| crystal | symmetry | method | cell volume per atom [Å3/atom] | experiment |
|---|---|---|---|---|
| Rh2IrCu | #123 | r²SCAN | 13 | - |
| La2Pt4InAl3 | #115 | r²SCAN | 20 | - |
| Cs2Al2GeSi | P4mm | r²SCAN | 30 | - |
| IrZn3 | #59 | r²SCAN | 14 | - |
| MnV2O6 | #12 | r²SCAN+U | 13 | volume 11.39 Å³/atom (diffraction) |
| La2CeN3 | #15 | r²SCAN | 18 | - |
| Li4Cu2GaGe | #115 | r²SCAN | 13 | - |
| Mo2Rh9Ir | P-1 | r²SCAN | 14 | - |
| BaCuP2O7 | #2 | r²SCAN+U | 13 | volume 12.84 Å³/atom (diffraction) |
| SrHgPb | #186 | r²SCAN | 31 | - |
| MnFeGa | #194 | r²SCAN | 13 | - |
| Rb2GeSe3 | #12 | r²SCAN+rVV10 | 34 | volume 33.99 Å³/atom (diffraction) |
| ZnP4O11 | P21/c | r²SCAN | 13 | volume 12.82 Å³/atom (diffraction) |
| RbSrErBr6 | #163 | r²SCAN+rVV10 | 38 | - |
| Mg4RhPtIn2 | #187 | r²SCAN | 19 | - |
| Ba3Mg2In4 | #12 | r²SCAN | 35 | - |
| NiUSe3 | Pnma | r²SCAN | 21 | - |
| Rb2MnSnSe4 | Fddd | r²SCAN+rVV10 | 33 | - |
| C4H6Ag2F6O7S2 | P-1 | r²SCAN+rVV10 | 11 | volume 11.77 Å³/atom (173 K, diffraction) |
| Sc3Co8In | #156 | r²SCAN | 14 | - |
| Sr5InAl8 | #166 | r²SCAN | 26 | - |
| V2CrPt9 | #123 | r²SCAN | 15 | - |
| Ba7I2Br12 | #174 | r²SCAN+rVV10 | 35 | - |
| Ba4SrSb3O12 | Im-3m | r²SCAN | 15 | - |
| Cs6Au4H | P4/mnc | r²SCAN | 41 | - |
| C12H7CuN6O2 | #4 | r²SCAN+rVV10 | 11 | - |
| YCuS2 | #156 | r²SCAN | 20 | YCuS2 (Pnma): volume 21.06 Å³/atom (diffraction) |
| Cd2PbAs2 | #164 | r²SCAN+rVV10 | 25 | - |
| AgGaAl4 | #11 | r²SCAN | 16 | - |
| Ba6IrP2I3 | #12 | r²SCAN+rVV10 | 39 | - |
| BiZrGe2O8 | #119 | r²SCAN | 12 | - |
| Y3Mg3Rh2Ga | #189 | r²SCAN | 21 | - |